Simulation summary

compound & symmetry & case & experimental value & theory & remark & result \\
\hline
cubic Ir$_7$Hg & Fm$\bar{3}$m & at the lattice parameters of Ir$_7$In & - & DFT-PBEsol & - & calculated band gap 0.00 eV \\
tetragonal Hf$_2$RePt & P4/mmm & - & - & hybrid DFT (HSE06) & - & density of states within about 0.2 eV of the Fermi level 0.362 states/eV per atom; mean Fermi velocity 5.604 10⁵ m/s; Poisson's ratio (Hill average) 0.305; longitudinal speed of sound in a polycrystal 4.375 km/s; transverse speed of sound in a polycrystal 2.316 km/s; elastic Debye temperature 295.4 K \\
rhombohedral Cu$_2$CrCl$_6$ & R3 & - & - & DFT (LDA) & - & magnetic moment 0.22 μB/atom \\
orthorhombic MgPbZn$_2$Te$_4$ & Amm2 & - & - & DFT-PBEsol & - & formation energy -0.36 eV/atom \\
Nb2V3Mo & R-3m & - & - & hybrid DFT (HSE06) & - & volume 15.4 Å³/atom \\
orthorhombic K$_3$Na$_6$SbAs$_2$O$_{12}$ & I222 & - & - & SevenNet-0 (machine-learned potential) & - & volume 16.4 Å³/atom \\
tetragonal Nb$_3$Au$_5$ & P4/mmm & - & - & SevenNet-0 (machine-learned potential) & - & volume 18.1 Å³/atom \\
orthorhombic Ti$_5$W$_3$CN$_3$ & Imm2 & at 4 GPa & - & DFT (r2SCAN) & - & longest distance from N to its first shell of neighbours 2.131 Å; change in volume -1.497 % \\
tetragonal CaLiGa$_3$ & I$\bar{4}$m2 & - & - & DFT (LDA) & - & volume 18.3 Å³/atom \\
tetragonal WCoNi$_6$ & P4/mmm & - & - & HSEsol & - & calculated band gap 0.00 eV \\
tetragonal In$_3$Ga$_2$As$_3$Sb$_2$ & I$\bar{4}$m2 & - & - & PET-MAD-S 1.6 (machine-learned potential) & - & lowest optical phonon at the zone centre (negative if imaginary) 42.16 cm⁻¹ \\
AgCu7O4 & C2/m & - & - & PBEsol0 & - & calculated band gap 2.57 eV \\
trigonal TlCaSbCl$_6$ & P312 & at the lattice parameters of CsCaSbCl$_6$ & - & B3PW91 & - & calculated smallest direct gap 4.634 eV \\
HfPtIn5 & P4/mmm & - & - & DFT (r2SCAN) & - & volume 22.1 Å³/atom \\
tetragonal Ca$_5$Bi$_2$O$_2$ & P4/mmm & +1.2% (001) biaxial strain & - & DFT (r2SCAN) & - & calculated smallest direct gap 1.167 eV \\
tetragonal Ru$_2$CoPt$_4$Cu & P4/mmm & -1.5% (001) biaxial strain & - & DFT (r2SCAN) & - & magnetic moment 0.73 μB/atom \\
Fe5RuPd4 & Cmmm & - & - & DFT-PBEsol & - & density of states within about 0.2 eV of the Fermi level 0.956 states/eV per atom; spin polarisation near the Fermi level -9.93 %; largest spin moment on one atom 2.869 μB \\
rhombohedral GdOH & R$\bar{3}$m & - & - & DFT (r2SCAN) & - & hole mass (harmonic mean over directions) 0.841 m_e; shear modulus (Hill average) 59.10 GPa; Young's modulus (Hill average) 150.4 GPa; elastic constant C11 208.8 GPa; elastic constant C12 88.33 GPa; elastic constant C13 60.44 GPa \\
rhombohedral In$_2$B$_2$Al$_3$As$_7$ & R3m & -1% (0001) biaxial strain & - & DFT-PBEsol & - & reflectance at 589 nm 36.69 %; refractive index at 589 nm 3.957; extinction coefficient at 589 nm 0.652; refractive index at 193 nm 1.181; extinction coefficient at 193 nm 2.624 \\
AgCuO2 & P21/c & +5.4% shear strain between [100] and [010] & - & DFT (r2SCAN) & - & energy relative to the unstrained cell 4.678 meV/atom; shear stress 2.345 GPa \\
trigonal PbGeSeO$_6$ & P312 & - & - & N12 & - & formation energy -1.13 eV/atom \\
Mg2Pb2P3As & C2 & - & - & GLLB-SC & - & electron effective mass 0.10 m_e \\
Ge4SeTe3 & Pm & at 2 GPa & - & evGW0@r2SCAN & - & calculated band gap 0.25 eV \\
tetragonal sodium niobate & P4mm & shear strain of +1.8% between the [001] and [110] directions & unstrained NaNbO3 (Pbcm): band gap = 3.4 eV (photoconductivity) & RS-DDH & - & calculated band gap 3.62 eV \\
monoclinic InAl$_7$As$_7$P & Cm & at 2 GPa & - & DFT (r2SCAN) & - & volume 22.6 Å³/atom \\
rhombohedral Ba$_3$La$_4$O$_9$ & R3 & - & - & DFT (r2SCAN) & doubtful: it includes the strain energy of another functional's geometry & formation energy -3.36 eV/atom \\
rhombohedral ordered PbS$_{0.5}$Te$_{0.5}$ & R3m & -1% (0001) biaxial strain & - & DFT (r2SCAN) & - & electron effective mass 0.16 m_e \\
tetragonal trinickel aluminide & I4/mmm & - & Ni3Al (Pm-3m): bulk modulus = 171 GPa & DFT-PBEsol & - & bulk modulus 201 GPa \\
CuInSn & R3m & - & - & SevenNet-0 (machine-learned potential) & - & lowest optical phonon at the zone centre (negative if imaginary) 57.04 cm⁻¹ \\
C4Se6 & P21/c & - & - & PBE0 & - & calculated smallest direct gap 2.495 eV \\
rhombohedral CB$_4$Cl$_6$O & R3m & shear strain of +3% between the [11$\bar{2}$0] and [0001] directions & - & rVV10 & doubtful: the result may have an error that comes from the set-up or the analysis & hole mass (harmonic mean over directions) 6.058 m_e \\
VPtSe3Te & Cm & - & - & rev-vdW-DF2 & - & density of states within about 0.2 eV of the Fermi level 0.490 states/eV per atom; spin polarisation near the Fermi level 51.44 %; largest spin moment on one atom 0.975 μB \\